DFT results

HSE06+D3 gives stannite-type CdCu$_{2}$SiTe$_{4}$ a formation energy of -0.22 eV/atom.

r²SCAN+U gives orthorhombic FeLaO$_{3}$ a formation energy of -2.85 eV/atom. As measured, it has a formation enthalpy of -2.801 eV/atom (compiled experimental thermochemistry).

r²SCAN+rVV10 gives L11 AgSbTe$_{2}$ a formation energy of -0.10 eV/atom. Measurements on AgSbTe2 (Fm-3m) find a formation enthalpy of -44.5 kJ/mol, or -0.115 eV/atom (298 K, EMF).

r²SCAN predicts that Al$_{9}$CaFe$_{3}$ [C2/m, monoclinic] has a formation energy of -0.27 eV/atom.

r²SCAN predicts that Cu$_{5}$Pd$_{4}$Sb [P-1, triclinic] has a formation energy of -0.17 eV/atom.

r²SCAN predicts that PPtPu [P6$_{3}$/mmc, hexagonal] has a formation energy of -1.33 eV/atom.

r²SCAN+rVV10 predicts that KNb$_{6}$Se$_{8}$ [P-3, trigonal] has a formation energy of -1.10 eV/atom.

r²SCAN gives BaNb4O10 [P1] a formation energy of -2.93 eV/atom.